formula	symmetry	case	theory	result	lab value
CuPt-ordered GaP0.5As0.5	R3m	(11-20)-oriented surface, 11.8 Å thin film	HSE06@PBE	ionization potential 5.46 eV	-
NiAs-type CrSb	P6_3/mmc	-	MACE-MPA-0 (machine-learned potential)	volume 21.2 Å³ per atom	volume = 19.88 Å³/atom (diffraction)
MoGeSi	I4mm	neutral Mo on the Ge site (Mo_Ge), 27-atom simulation cell, with respect to the elemental phases	DFT-LDA	formation energy 3.00 eV	-
MnP-type NiGe	-	(1 0 0)-oriented surface, 8.1 Å thin film	DFT (PBE)	density of states within about 0.2 eV of the Fermi level 0.567 states/eV per atom	-
Bi2TeI	R-3m	P at the Te position (P_Te), substituted fraction x = 1/8	r²SCAN+D3(BJ)	lattice constant a 4.338 Å; lattice constant c 54.81 Å; mean distance from the doped site to its 3 nearest neighbours 2.730 Å; change in volume per atom -2.701 %	-
Cu2La	P6/mmm	(11-20)-oriented surface, 4.3 Å thin film	DFT (PBEsol)	density of states within about 0.2 eV of the Fermi level 1.065 states/eV per atom	-
ordered Ga0.5Al0.5N	P3m1	Mn at the Al position (Mn_Al) (site 2 of 2), biaxial ε_∥ = +2% on (0001), 25% Mn	PBE0	calculated gap between filled and empty levels 0.000 eV; net spin moment of the cell 4 μB; largest spin moment on one atom 3.481 μB	-
ordered K0.5Na0.5Ta0.5Nb0.5O3	R3m	-	DFT (PBEsol)	volume 12.5 Å³ per atom	-